First-principles data

Q: What does DFT-PBEsol give for Sr2IrCu (space group R3m)?
A: The bulk modulus is 30 GPa.

Task: estimate the DFT (LDA) result for cubic BaFeO3 (space group Pm-3m).
Answer: density of states N(E) averaged over approximately E_F ± 0.4 eV 0.257 states/eV per atom, spin polarization ratio near the Fermi energy -22.01 % and largest local spin magnetic moment μ_spin 2.597 μB

Q: What does DFT-r2SCAN give for MgY3N (space group Pm-3m, no. 221)?
A: The E_f is -0.85 eV atom⁻¹.

Task: estimate the DFT-PBEsol result for Fe2CrCSn (space group P4/mmm) (-1.5% uniaxial strain along [001]).
Answer: mean atomic volume 11.3 Å^3/atom

Task: estimate the revTPSS result for Ti2SiO6 (space group P-31m).
Answer: computed E_g (direct) 2.169 eV

Task: estimate the DFT-r2SCAN result for GaAlNP (space group P3m1, no. 156) (at p = 4.5 GPa).
Answer: mean atomic volume 14.9 Å^3/atom

Experiment gives HgS (F-43m) a volume of 25.05 Å³/atom (diffraction).
Task: estimate the r2SCANh result for HgS (space group P42/mnm).
Answer: mean atomic volume 27.0 Å^3/atom

Task: estimate the DFT-HSE06 result for Ca2BiSbO6 (space group R-3, no. 148) (remark: without LO-TO splitting).
Answer: top zone-centre optical mode 692 cm⁻¹

Task: estimate the MS-B86bl result for Ba2SrCaTe4 (space group I4/mmm).
Answer: E_f -1.79 eV atom⁻¹

Q: What does MS1 give for SrCaCdAsSb (space group Cmc2_1, no. 36)?
A: The harmonic mean of the directional hole effective masses is 0.299 m_0.

Q: What does RPA@r2SCAN give for germanium dioxide (space group Fm-3m, no. 225)?
A: The relative total energy (Pa-3 phase taken as zero) is 548.5 meV per atom.

Task: estimate the PET-OMat-S (machine-learned potential) result for ordered Ta0.6Nb0.4 (space group I4/mmm, no. 139).
Answer: mean atomic volume 18.3 Å^3/atom